Calculated properties

HSE06 gives Fe11O12 (space group P-1, #2) a maximum atomic magnetic moment μ_max of 3.74 Bohr magnetons, a magnetization of 0.30 T and an energy change from FM to the most stable non-FM ordering of -38 meV per magnetic atom.
r²SCAN predicts that Al9Ni3Gd (space group R32, #155) has a maximum atomic magnetic moment μ_max of 7.12 Bohr magnetons, a magnetization of 0.00 T, a magnitude of the spin polarization at the Fermi level of 0.00 % and an energy change from FM to the most stable non-FM ordering of -12 meV per magnetic atom.
r2SCAN+U predicts that VMnCuO4 (space group Cmcm, #63) has a maximum atomic magnetic moment μ_max of 4.20 Bohr magnetons, a magnetization of 0.00 T and an energy change from FM to the most stable non-FM ordering of -7 meV per magnetic atom.
r²SCAN predicts that Mn4LuCaSi4 (space group P4/mmm, #123) has a maximum atomic magnetic moment μ_max of 3.27 Bohr magnetons, a magnetization of 0.00 T, a magnitude of the spin polarization at the Fermi level of 0.00 % and an energy change from FM to the most stable non-FM ordering of -76 meV per magnetic atom.
HSE06+D3 predicts that CrO(PO4) (space group P4/n) (remark: the magnetic order is undecided) has a maximum atomic magnetic moment μ_max of 0.80 Bohr magnetons, a magnetization of 0.15 T and an energy change from FM to the most stable non-FM ordering of 0.0 meV per magnetic atom.
r²SCAN predicts that FeLaSi (space group P4/nmm, #129) has a maximum atomic magnetic moment μ_max of 2.42 Bohr magnetons, a magnetization of 0.00 T, a magnitude of the spin polarization at the Fermi level of 0.00 % and an energy change from FM to the most stable non-FM ordering of -166 meV per magnetic atom.
r2SCAN+U predicts that VTiSr3O7 (space group I4mm, #107) (remark: the magnetic order is undecided) has a maximum atomic magnetic moment μ_max of 0.76 Bohr magnetons and a magnetization of 0.00 T.
r²SCAN predicts that Fe2VSi (space group Fm-3m) has a maximum atomic magnetic moment μ_max of 1.45 Bohr magnetons, a magnetization of 0.00 T and a magnitude of the spin polarization at the Fermi level of 0.00 %.
r²SCAN gives GaFe8Ta3 (space group P3m1, #156) a maximum atomic magnetic moment μ_max of 2.46 Bohr magnetons, a magnetization of 1.16 T, a magnitude of the spin polarization at the Fermi level of 10 % and an energy change from FM to the most stable non-FM ordering of 10 meV per magnetic atom.
r²SCAN gives Mn2CeSi2 (space group I4/mmm, #139) (remark: the magnetic order is undecided) a maximum atomic magnetic moment μ_max of 3.44 Bohr magnetons, a magnetization of 0.14 T, a magnitude of the spin polarization at the Fermi level of 21 % and an energy change from FM to the most stable non-FM ordering of -98 meV per magnetic atom.
r²SCAN predicts that Co5BaAs3 (space group Cmcm, #63) has a maximum atomic magnetic moment μ_max of 1.77 Bohr magnetons, a magnetization of 0.00 T, a magnitude of the spin polarization at the Fermi level of 0.00 % and an energy change from FM to the most stable non-FM ordering of -6 meV per magnetic atom.
HSE06 predicts that Ruddlesden–Popper Sr3V2O7 (space group I4/mmm) has a maximum atomic magnetic moment μ_max of 0.76 Bohr magnetons, a magnetization of 0.00 T and an energy change from FM to the most stable non-FM ordering of -6 meV per magnetic atom.
r2SCAN+U predicts that NbFeBa4O8 (space group Cmmm, #65) has a maximum atomic magnetic moment μ_max of 4.00 Bohr magnetons, a magnetization of 0.00 T and an energy change from FM to the most stable non-FM ordering of -14 meV per magnetic atom.
r²SCAN gives CoTeO3 (cobalt(II) tellurite) (space group Pbca, #61) a maximum atomic magnetic moment μ_max of 2.49 Bohr magnetons, a magnetization of 0.00 T and an energy change from FM to the most stable non-FM ordering of -14 meV per magnetic atom.
r²SCAN predicts that tetragonal dimanganese antimonide (remark: the magnetic order is undecided) has a maximum atomic magnetic moment μ_max of 4.25 Bohr magnetons, a magnetization of 0.18 T, a magnitude of the spin polarization at the Fermi level of 49 % and an energy change from FM to the most stable non-FM ordering of -71 meV per magnetic atom. In experiments on it, the ordered moment is 2.1 μB (for Mn, site I, neutron diffraction) and the saturation magnetisation is 0.29 T (tetragonal Fe2As type, 298 K).
HSE06 predicts that VY2O5 (space group C2/c, #15) (remark: the magnetic order is undecided) has a maximum atomic magnetic moment μ_max of 0.71 Bohr magnetons, a magnetization of 0.10 T and an energy change from FM to the most stable non-FM ordering of 0.0 meV per magnetic atom.
r²SCAN predicts that Fe3Zn4 (space group P63/m) has a maximum atomic magnetic moment μ_max of 2.76 Bohr magnetons, a magnetization of 1.02 T, a magnitude of the spin polarization at the Fermi level of 19 % and an energy change from FM to the most stable non-FM ordering of 58 meV per magnetic atom.
r²SCAN predicts that RuLa3Si3 (space group C2/m, #12) (remark: the magnetic order is undecided) has a maximum atomic magnetic moment μ_max of 0.18 Bohr magnetons, a magnetization of 0.00 T, a magnitude of the spin polarization at the Fermi level of 0.00 % and an energy change from FM to the most stable non-FM ordering of 0.0 meV per magnetic atom.
r²SCAN predicts that Bi5Fe2O12 (space group C2/m) has a maximum atomic magnetic moment μ_max of 3.42 Bohr magnetons, a magnetization of 0.00 T, a magnitude of the spin polarization at the Fermi level of 0.00 % and an energy change from FM to the most stable non-FM ordering of -15 meV per magnetic atom.
r2SCAN+U gives NiCu3Cs2F10 (space group P-1, #2) a maximum atomic magnetic moment μ_max of 1.73 Bohr magnetons, a magnetization of 0.05 T and an energy change from FM to the most stable non-FM ordering of -19 meV per magnetic atom.
r²SCAN predicts that CeNbO4 (space group I41/a) (remark: the magnetic order is undecided) has a maximum atomic magnetic moment μ_max of 0.94 Bohr magnetons, a magnetization of 0.14 T and an energy change from FM to the most stable non-FM ordering of 0.0 meV per magnetic atom.
r²SCAN predicts that Dy2Mo2O7 (space group Fd-3m) (remark: 4f moments left out) has a maximum atomic magnetic moment μ_max of 1.14 Bohr magnetons, a magnetization of 0.35 T, a magnitude of the spin polarization at the Fermi level of 100 % and an energy change from FM to the most stable non-FM ordering of 29 meV per magnetic atom.
r²SCAN predicts that TiCrLaCaO6 (space group Pc, #7) has a maximum atomic magnetic moment μ_max of 2.33 Bohr magnetons, a magnetization of 0.00 T and an energy change from FM to the most stable non-FM ordering of -18 meV per magnetic atom.
r²SCAN predicts that Co3Mn (space group Pmmn, #59) has a maximum atomic magnetic moment μ_max of 3.38 Bohr magnetons, a magnetization of 2.23 T, a magnitude of the spin polarization at the Fermi level of 69 % and an energy change from FM to the most stable non-FM ordering of 56.5 meV per magnetic atom. When Co0.75Mn0.25 (alloy, Fm-3m) is measured, the ordered moment is 0.6 μB (for Co, average moment) and the saturation moment per atom is 0.5 μB (magnetisation).
r2SCAN+rVV10 predicts that Gd2IrHg (space group P4/mmm) has a maximum atomic magnetic moment μ_max of 7.10 Bohr magnetons, a magnetization of 1.84 T, a magnitude of the spin polarization at the Fermi level of 7 % and an energy change from FM to the most stable non-FM ordering of 6 meV per magnetic atom.
r²SCAN gives Cu6Ca5O12 (space group P2/c, #13) a maximum atomic magnetic moment μ_max of 0.62 Bohr magnetons, a magnetization of 0.00 T and an energy change from FM to the most stable non-FM ordering of -6 meV per magnetic atom.
r²SCAN gives TiNiPt6 (space group P4/mmm) a maximum atomic magnetic moment μ_max of 1.09 Bohr magnetons, a magnetization of 0.00 T, a magnitude of the spin polarization at the Fermi level of 0.00 % and an energy change from FM to the most stable non-FM ordering of -62 meV per magnetic atom.
r2SCAN+U+rVV10 gives K6Na2MnW6O24·12H2O (space group R-3m) (remark: the magnetic order is undecided) a maximum atomic magnetic moment μ_max of 2.72 Bohr magnetons, a magnetization of 0.04 T and an energy change from FM to the most stable non-FM ordering of 0.0 meV per magnetic atom.
r²SCAN predicts that Sr2GaIrO6 (space group C2/m) (remark: the magnetic order is undecided) has a maximum atomic magnetic moment μ_max of 0.76 Bohr magnetons, a magnetization of 0.00 T, a magnitude of the spin polarization at the Fermi level of 0.00 % and an energy change from FM to the most stable non-FM ordering of -1 meV per magnetic atom.
r²SCAN predicts that Pt4V (space group Cmmm, #65) has a maximum atomic magnetic moment μ_max of 1.47 Bohr magnetons, a magnetization of 0.00 T, a magnitude of the spin polarization at the Fermi level of 0.00 % and an energy change from FM to the most stable non-FM ordering of -5 meV per magnetic atom.
r²SCAN gives Co4SrB4 (space group P4_2/n, #86) a maximum atomic magnetic moment μ_max of 0.57 Bohr magnetons, a magnetization of 0.25 T, a magnitude of the spin polarization at the Fermi level of 85 % and an energy change from FM to the most stable non-FM ordering of 4 meV per magnetic atom.
r2SCAN+U gives Fe2O2(TeO3) (space group P21/c) a maximum atomic magnetic moment μ_max of 3.95 Bohr magnetons, a magnetization of 0.00 T and an energy change from FM to the most stable non-FM ordering of -128 meV per magnetic atom.